Simulation summary

* BaSrTiSnO<sub>6</sub> in Pmm2: DFT-HSE06 calculated bandgap 4.75 eV
* PtPd<sub>3</sub>Si<sub>4</sub> (platinum palladium silicide) in Pm, using the PtNi<sub>3</sub>Si<sub>4</sub> cell parameters: DFT-PBE calculated bandgap 0.00 eV
* WMoSi<sub>4</sub> (tungsten molybdenum silicide) in Cmme: DFT-PBEsol calculated bandgap 0.00 eV
* V<sub>2</sub>MnCoAs<sub>2</sub> (vanadium manganese cobalt arsenide) in R3m, ε<sub>biax</sub> = -1.5% in the (11-20) plane: HSEsol calculated bandgap 1.07 eV
* YScGaN<sub>3</sub> (yttrium scandium gallium nitride) in Imm2, ε<sub>biax</sub> = -1.5% in the (001) plane: DFT-PBE calculated bandgap 0.80 eV
* Na2CoSnO4 in C2/m, -1% biaxial strain in the (001) plane: DFT-PBE calculated bandgap 0.35 eV
* SnReS3Se in P3m1, +1.5% biaxial strain in the (0001) plane: optB88-vdW calculated bandgap 0.00 eV
* Sn5Ge2Si3 in R3m: DFT-PBE calculated bandgap 0.00 eV
* SnGe3Si2N8 in Pm, +4.5% shear strain between [001] and [010]: DFT-HSE06 calculated bandgap 3.68 eV
* Ga<sub>5</sub>YN<sub>6</sub> (gallium yttrium nitride) in P3m1: r2SCAN0 calculated bandgap 3.54 eV
* wurtzite ZnTe in P63mc: HSE03 calculated bandgap 2.09 eV [experiment: ZnTe (P63mc): band gap 2.3 eV (nanostructure, micro-photoluminescence of single nanowires at room temperature)]
* SnSiSe<sub>4</sub> in C2, ε<sub>biax</sub> = -1.5% in the (010) plane: DFT-PBEsol calculated bandgap 0.91 eV
* Hf<sub>3</sub>ZrO<sub>8</sub> (hafnium zirconium oxide) in Cmmm: PBE0@PBE calculated bandgap 6.18 eV
* In4GaAs5 in R3m: DFT-PBE calculated bandgap 0.00 eV [experiment: In0.8Ga0.2As (alloy, zinc blende, F-43m): band gap 0.52 eV (film, 300 K, photoluminescence)]
* Fe<sub>2</sub>GeS<sub>4</sub> (iron germanium sulfide) in Fd-3m: RPBE calculated bandgap 0.00 eV [experiment: Fe2GeS4 (Pnma): band gap 1.36 eV (direct)]
* HgInAlTe<sub>4</sub> (mercury indium aluminum telluride) in I-4: DFT-HSE06 calculated bandgap 1.72 eV
* SnGeO<sub>4</sub> in Cmmm: TASK calculated bandgap 2.46 eV
* quartz-type gallium arsenate, -2.4% uniaxial deformation along [11-20], cell otherwise fixed: HSE06@PBE calculated bandgap 5.15 eV
* MgO (magnesium oxide), uniaxial strain ∥ [110]: -0.75%: DFT-HSE06 calculated bandgap 6.23 eV [experiment: unstrained MgO (rock salt, Fm-3m): band gap 7.7 eV]
* HfZrGe<sub>4</sub>Si<sub>2</sub>O<sub>16</sub> in C2/m, ε<sub>biax</sub> = -2.25% in the (001) plane, all other strains zero: HSE06@PBE calculated bandgap 3.90 eV
* intermetallic TaNbAl<sub>6</sub> in P4/mmm: revTPSS calculated bandgap 0.00 eV
* t-hafnium oxide, +3% uniaxial deformation along [001], cell otherwise fixed: HSE06@PBE calculated bandgap 6.53 eV [experiment: unstrained HfO2 (amorphous): band gap 5.7 eV (electron energy loss spectroscopy)]
* SnGeTe2 in R-3m, +4.5% shear strain between [1-100] and [0001]: DFT-PBE (remark: doubtful: so small a gap may close between the k-points) calculated bandgap 0.07 eV
* ZnFeSe<sub>2</sub> (zinc iron selenide) in P-4m2, uniaxial strain ∥ [001]: +1%: rev-vdW-DF2 calculated bandgap 0.00 eV
* Bi<sub>2</sub>RuAlO<sub>6</sub> (bismuth ruthenium aluminum oxide) in P4/mmm: DFT-r2SCAN calculated bandgap 0.00 eV
* ScGaAl<sub>2</sub>O<sub>6</sub> (scandium gallium aluminum oxide) in R3, ε<sub>biax</sub> = +4.5% in the (0001) plane: HSEsol calculated bandgap 4.83 eV
* HfZr<sub>3</sub>O<sub>8</sub> (hafnium zirconium oxide) in C2/m: DFT (LDA) calculated bandgap 3.33 eV
* sphalerite (zinc sulfide), ε<sub>biax</sub> = +2% in the (001) plane, all other strains zero: HSE06@PBE calculated bandgap 3.15 eV [experiment: unstrained ZnS (zincblende, F-43m): band gap 3.7 eV (300 K)]
* La<sub>2</sub>AuAgSb<sub>4</sub> (lanthanum gold silver antimonide) in P-4m2: WC calculated bandgap 0.00 eV
* calcite-type gallium borate, ε<sub>biax</sub> = +3% in the (10-10) plane, all other strains zero: mBJ calculated bandgap 5.57 eV
* PbSrTi2O6 in Fm-3m: AM05 calculated bandgap 1.88 eV [experiment: Pb0.5Sr0.5TiO3 (alloy): optical gap 3.55 eV (film)]
* Ge<sub>2</sub>Si<sub>3</sub>C<sub>3</sub>Sn<sub>2</sub> in R3m: r2SCAN+rVV10 calculated bandgap 0.00 eV